{"formula": "Na2Pt(OH)6", "sg": "P-3", "xc": "r2SCAN+rVV10", "mass density [g/cc]": 4.37, "decomposition energy (negative if stable) [meV/atom]": -34, "cohesive energy (E_coh) [eV/atom]": 3.86}
{"formula": "Mg2SnSe4", "sg": "Cmmm", "case": "silver at an interstitial site (Ag(i))", "xc": "r2SCAN+rVV10", "remark": "in a cell of 14 atoms", "partial atomic volume of a single added Ag atom [Å3]": 10.7}
{"formula": "Tl2OsO5", "sg": "P2_1/c", "xc": "r2SCAN", "bulk modulus B0 [GPa]": 16}
{"formula": "Dy12TiSi11O41", "sg": "Cm", "case": "(010) face", "xc": "r2SCAN", "specific surface energy [J m⁻²]": 1.41}
{"formula": "ThAl4C4", "sg": "P4/n", "xc": "HSE06", "computed smallest direct gap [eV]": 0.78, "computed band gap with SOC [eV]": 0.60}
{"formula": "Hf2N2Po", "sg": "P-4m2", "xc": "r2SCAN", "formation energy from the elements [eV/atom]": -1.48}
{"formula": "Sn2Ir3O10", "sg": "Cmmm", "case": "(100) surface, slab: large", "xc": "BEEF-vdW, on RPBE's structures", "E_ads(O) from BEEF-vdW [eV]": 2.91, "adsorption energy ΔE_ads of OOH calculated with the BEEF-vdW functional [eV]": 3.52, "BEEF-vdW adsorption energy difference E_ads(O) − E_ads(OOH) [eV]": -0.61}
{"formula": "Cr2O3", "sg": "R-3c", "xc": "r2SCAN", "mass density [g/cc]": 5.24, "cohesive energy (E_coh) [eV/atom]": 5.53, "expt.": "density = 5.21 g/cm³ (specific gravity), cohesive energy = 5.56 eV per atom"}
{"formula": "Sr3SiO", "sg": "P6_3/m", "xc": "HSE06", "computed electronic band gap [eV]": 1.55, "expt.": "Sr3SiO (Pnma): band gap = 0.84 eV (powder, diffuse reflectance)"}
{"formula": "K6Sc7Zr14O14N14", "sg": "R3", "xc": "r2SCAN", "net spin moment [Bohr magnetons per atom]": 0.00}
{"formula": "In2AlAs3", "sg": "I-4m2", "xc": "r2SCAN+rVV10", "mass density [g/cc]": 5.09, "decomposition energy (negative if stable) [meV/atom]": 13, "cohesive energy (E_coh) [eV/atom]": 3.47}
{"formula": "Zr3O3N2", "sg": "P-1", "case": "(011) face", "xc": "r2SCAN", "specific surface energy [J m⁻²]": 1.04}